## RuCaSi₂ (No. 123)
PBEsol results
D(E) averaged from about 0.2 eV below to about 0.2 eV above EF: 0.658 states/eV per atom
average electron speed at the Fermi level: 3.160 10⁵ m/s
G_VRH: 62.93 GPa
E_VRH: 160.0 GPa
second-order elastic constant C11: 194.0 GPa
second-order elastic constant C12: 56.51 GPa

## ordered Ba₂SeBr₀.₅Cl₁.₅ (No. 8), in the unit cell of Sr₄Se₂BrCl₃
r2SCAN results
average nearest-neighbour interatomic distance: 3.022 Å
mean Ba-site bond distance (CN = 6): 3.117 Å

## SnGe2Pb2 (Imm2)
optPBE-vdW results
D(E) averaged from about 0.2 eV below to about 0.2 eV above EF: 0.217 states/eV per atom

## Co₃FeCa₂Si₂P₂ (No. 5), (001)-plane biaxial strain: +1.2%
PBEsol results
D(E) averaged from about 0.2 eV below to about 0.2 eV above EF: 0.498 states/eV per atom
strain energy per atom: 3.457 meV atom⁻¹
average in-plane normal stress (+ tensile, − compressive): 3.125 GPa

## AuTi₃N₂ (No. 194)
PBEsol results
enthalpy of formation: -1.46 eV atom⁻¹

## MnP-type NiSi
MS-B86bl results
D(E) averaged from about 0.4 eV below to about 0.4 eV above EF: 0.270 states/eV per atom

## ordered AlP₀.₂₅As₀.₅Sb₀.₂₅ (No. 111), -1.2% axial strain in the [110] direction
GAM results
strain energy per atom: 1.231 meV atom⁻¹
σ (uniaxial, tension positive): -1.278 GPa

## ZrCu₂Te₃ (No. 12)
MACE-MPA-0 (machine-learned potential) results
remark: without LO-TO splitting
ω_max(Γ): 202 1/cm

## BC8 Si, (001)-plane biaxial strain: -0.8%
WC results
volume: 17.9 Å³/atom
measured: unstrained Si (Ia-3): volume = 18.26 Å³/atom (diffraction)

## Al₈CdCaO₁₄ (No. 5), +0.75% axial strain in the [010] direction
HISS results
computed direct band gap: 6.147 eV

## MgLa2Y (P4mm), +1.6% biaxial strain in the (001) plane
MACE-MPA-0 (machine-learned potential) results
remark: without LO-TO splitting
ω_max(Γ): 200 1/cm

## ordered In₀.₇₅Ga₀.₂₅P₀.₇₅As₀.₂₅ (No. 6), (001)-plane biaxial strain: -2.25%
PET-OMAD-S+D3(BJ) (machine-learned potential) results
lowest zone-center optical phonon frequency (negative if imaginary): 47.18 1/cm

## Ag₂O₃ (No. 43)
r2SCAN results
remark: without LO-TO splitting
ω_max(Γ): 578 1/cm

## CuNiTi (No. 63)
PBEsol results
bulk modulus B0: 165 GPa

## Zn₆S₂Se₃Te (No. 156)
PBE0 results
computed direct band gap: 1.997 eV

## Hg₃Pb₃Se₅Te (No. 156)
revTPSS results
remark: doubtful: it includes the strain energy of another functional's geometry
enthalpy of formation: -0.20 eV atom⁻¹

## La2YFe2RuSi6 (C2/m)
r2SCAN results
D(E) averaged from about 0.4 eV below to about 0.4 eV above EF: 0.659 states/eV per atom
frequency of the highest optical mode at Γ in the computed cell: 415.0 1/cm
enthalpy of mixing ΔH_mix from the C2/m end members La₂YFe₃Si₆ and La₂YRu₃Si₆: -0.732 meV atom⁻¹

## AlNaI₄ (No. 82)
N12 results
enthalpy of formation: -0.85 eV atom⁻¹

## TiSi₃C₄ (No. 156), +1.6% axial strain in the [11̄00] direction
r2SCAN results
cell parameter a: 3.161 Å
lattice constant c: 10.38 Å
D_calc: 3.363 g/cm^3
average nearest-neighbour interatomic distance: 1.908 Å
smallest first-neighbour distance of carbon: 1.879 Å
maximum first-shell C–neighbour separation r_max: 2.075 Å

## ordered AlAs₀.₂₅Sb₀.₇₅ (No. 156)
AM05 results
remark: doubtful: it includes the strain energy of another functional's geometry
enthalpy of formation: -0.14 eV atom⁻¹

## AlBAs2 (P-4m2), -0.75% biaxial strain in the (001) plane
PBEsol results
strain energy per atom: 1.111 meV atom⁻¹
average in-plane normal stress (+ tensile, − compressive): -1.342 GPa

## Nb2S3Se (Pm)
rVV10 results
computed bandgap energy: 0.00 eV

## FeMnNb₄Ta₄ (No. 65), +1.6% axial strain in the [010] direction
PBEsol results
remark: doubtful
strain energy per atom: 3.402 meV atom⁻¹

## AlInBa (No. 139)
HSE06 results
lowest zone-center optical phonon frequency (negative if imaginary): 48.48 1/cm

## TeSe₂ (No. 92)
HSE06 results
computed bandgap energy: 1.19 eV

## Al₂GaZr (No. 139), under 5 GPa
MACE-MPA-0 (machine-learned potential) results
volume: 16.4 Å³/atom

## NiAuMg₂ (No. 123)
r2SCAN results
computed bandgap energy: 0.00 eV

## half-Heusler IrTiAs (No. 216), under 8 GPa
HSE06 results
computed direct band gap: 1.988 eV

## La2ZnHfO6 (R-3)
PBEsol results
hole effective mass (harmonic mean over directions): 0.950 mₑ

## AlB₄N₅ (No. 119), -2% axial strain in the [110] direction
HSE06 results
computed bandgap energy: 4.40 eV

## Co2Al2PbSi (Imma)
HSE06 results
enthalpy of formation: -0.08 eV atom⁻¹

## AuLi₂I (No. 225)
PBEsol results
remark: without LO-TO splitting
ω_max(Γ): 217 1/cm